First-principles data

As measured, TiSe2 (P-3m1) has a volume of 21.60 Å³/atom (diffraction).
Q: What does PBE+D3(BJ) give for 1T-titanium(IV) selenide in P$\bar{3}$m1?
A: The atomic volume is 20.5 Å³ per atom.

Task: estimate the DFT (r2SCAN) result for FeCoTi$_{2}$ in Fm$\bar{3}$m (remark: doubtful).
Answer: atomic volume 13.2 Å³ per atom

Experiment gives SiO2 (C2221) a volume of 15.08 Å³/atom (diffraction).
Q: What does Vashishta (force field) give for orthorhombic tridymite (silicon(IV) oxide) in C222$_{1}$?
A: The atomic volume is 14.4 Å³ per atom.

Task: estimate the DFT (PBEsol) result for SiGeC$_{2}$ in P$\bar{4}$m2.
Answer: atomic volume 11.1 Å³ per atom

Q: What does PET-OMat-S (machine-learned potential) give for Hg$_{3}$PbS$_{4}$ in Pm$\bar{3}$m?
A: The atomic volume is 22.9 Å³ per atom.

Task: estimate the DFT (r2SCAN) result for HfTaRu$_{2}$O$_{8}$ in C2/m.
Answer: atomic volume 11.4 Å³ per atom

Task: estimate the r2SCAN+D3(BJ)-ATM result for Cs$_{4}$SnGeICl$_{11}$ in Cm.
Answer: atomic volume 31.8 Å³ per atom

Q: What does r2SCAN+D3(BJ) give for TaNbW$_{2}$Se$_{6}$S$_{2}$ in Pm?
A: The atomic volume is 20.7 Å³ per atom.